* monoclinic sodium chromite (NaCrO₂) (C2/m): r2SCAN meta-GGA net magnetization 0.00 μB per atom
* MgDy (Pm-3m): r2SCAN meta-GGA net magnetization 2.50 μB per atom
* tetragonal RuCo₂MnNi₄ (P4̄m2): DFT (PBE) net magnetization 1.14 μB per atom
* cubic ZrFe₂ (Fd3̄m), constrained to the ZrV₂ lattice: DFT (PBEsol) net magnetization 1.13 μB per atom; vs measured: ZrFe2 (Fd-3m): net moment 1.15 μB/atom (at 4.2 K, from the saturation magnetisation, on a single crystal)
* Ni2GeO4 (Fd-3m), -0.8% biaxial strain in the (001) plane: DFT (PBEsol) net magnetization 0.57 μB per atom
* rhombohedral CrWN₂ (R3̄m), constrained to the CrNbN₂ lattice: DFT (PBEsol) net magnetization 0.55 μB per atom
* Fe2CoPd (P4/mmm), -2.4% uniaxial strain along [001]: DFT (PBEsol) net magnetization 1.90 μB per atom
* rhombohedral Mn₂SeTe (R3m), AFM, alternating (0001) planes: HSEsol net magnetization 0.00 μB per atom
* Mn2CoNi (Pmmm), +0.75% biaxial strain in the (100) plane: DFT (PBEsol) net magnetization 0.16 μB per atom
* tetragonal strontium nickel tungstate (Sr₂NiWO₆) (P4/mbm): SCAN net magnetization 0.16 μB per atom
* NbFe3 (Fm-3m): DFT (PBE) net magnetization 1.28 μB per atom
* cubic BaSrFeBiO₆ (F4̄3m), [110] axis strained uniaxially by +0.5%: DFT (PBEsol) (remark: not the ground state) net magnetization 0.30 μB per atom